{"formula": "TiNb", "sg": "Fd3̄m, cubic", "xc": "GGA-PBE", "formation enthalpy [eV/atom]": 0.04}
{"formula": "TlInTe₂", "sg": "I4̄2d, tetragonal", "experimental value": "TlInTe2 (I4/mcm): band gap = 0.86 eV (indirect)", "xc": "HSE06", "computed Eg [eV]": 1.86}
{"formula": "EuMoO₃N", "sg": "Cc, monoclinic", "xc": "the Hubbard-I limit (on PBEsol, with multiplets scaled to measurement)", "Hubbard-I lanthanide valency": 3, "ΔCT (occupied bands → 4f states) [eV]": 2.6}
{"formula": "Rb₂Pb₂O₃", "sg": "R3̄m, rhombohedral", "xc": "DD-r2SCANH with spin-orbit coupling", "bandgap difference (lowest direct − fundamental, DD-r2SCANH) [eV]": 0.00}
{"formula": "V₇O₈", "sg": "P1̄, triclinic", "xc": "r2SCAN+U", "cell volume per atom [Å^3/atom]": 10.3}
{"formula": "UPt2GaGe", "sg": "Cmme", "xc": "r²SCAN", "formation enthalpy [eV/atom]": -0.79}
{"formula": "HgSc2S4", "sg": "Fd-3m", "xc": "GW (G0W0@r2SCAN)", "computed Eg [eV]": 1.49}
{"formula": "Na₅Mg₃Mn₂Se₁₀", "sg": "C2/m, monoclinic", "xc": "r²SCAN", "cell volume per atom [Å^3/atom]": 21.8}